crystal, symmetry, case, theory, remark, net magnetization [Bohr magnetons per atom], expt.
FeWN2, No. 187, +2.25% shear strain between [11-20] and [0001], PBEsol, -, 0.0, -
ordered Ta0.5Nb0.5Mn2, No. 216, -, PBEsol, doubtful, 0.3, -
Rb2MnSe2, No. 72, on the lattice of Rb2MnS2, PBE, -, 1.0, -
CaCu5-type LaNi5, P6/mmm, -, vdW-DF-C09, doubtful: the smearing may have much effect on the result, 0.1, -
FeCoPdNi, No. 47, -, PBE, -, 1.4, "Fe0.25Co0.25Ni0.25Pd0.25 (alloy, Fm-3m): saturation moment per atom = 1.458 μB (50 K, isothermal magnetization curve)"
CuF2 (copper(II) fluoride), No. 61, -1% uniaxial strain along [100], r2SCAN+rVV10, -, 0.0, -
Fe3Al (triiron aluminide), No. 225, at 5 GPa, WC, -, 1.4, Fe3Al (Fm-3m) at ambient pressure: saturation moment per atom = 1.3 μB
Mn2GaSi, No. 31, spins ferromagnetic, r²SCAN, -, 1.4, -
FeNi2, No. 139, +1.6% biaxial strain in the (001) plane, PBEsol, -, 1.3, "unstrained FeNi2 (alloy, Fm-3m): saturation moment per atom = 1.444 μB (2 K, SQUID)"
Ba2Mn3As2O2, No. 119, -, PBE, -, 0.5, -
SnNiBO4, No. 64, -, PBE+U, -, 0.0, -
Fe2TiO5 (ferric titanate), No. 36, "+3% uniaxial strain along [100], other dimensions held", PBE, -, 0.0, -